{"compound": "B2 MgSc", "space_group": "Pm-3m", "system": "+1.6% uniaxial strain along [110]", "method": "DFT (r2SCAN)", "theoretical E_gap [eV]": 0.00}
{"compound": "Ge3SnO4", "system": "sheet", "method": "hybrid DFT (HSE06)", "theoretical E_gap [eV]": 3.75}
{"compound": "Cd2AsBr", "space_group": "P-6m2", "method": "DFT (LDA)", "E_f [eV/atom]": -0.30}
{"compound": "Hg3Zn5S8", "space_group": "Pm", "system": "ε_[010] = +1%, uniaxial", "method": "PET-OMAD-S (machine-learned potential)", "strain energy per atom [meV/atom]": 0.433, "σ (uniaxial, tension positive) [GPa]": 0.644}
{"compound": "InGaN2", "space_group": "P3m1", "system": "+2% biaxial strain in the (0001) plane", "method": "HSE06@PBE", "theoretical lowest direct band-gap energy E_dir [eV]": 1.284, "experiment": "In0.5Ga0.5N (alloy, wurtzite, P63mc): band gap 1.75 eV (film, 295 K, optical absorption)"}
{"compound": "Sc3Ta3Cd2", "space_group": "P-4m2", "system": "biaxial ε∥ = -1%, (100) plane", "method": "DFT-PBE", "DOS within ~0.2 eV of EF [states/eV per atom]": 0.768, "strain energy per atom [meV/atom]": 2.041, "average of the two in-plane principal stresses (tension taken as positive) [GPa]": -1.510}
{"compound": "Si2CO2", "space_group": "I-4m2", "method": "DFT (r2SCAN)", "theoretical lowest direct band-gap energy E_dir [eV]": 3.381}
{"compound": "ScBi2AlO6", "space_group": "R3", "method": "DFT-PBE", "mean atomic volume [Å^3/atom]": 12.8}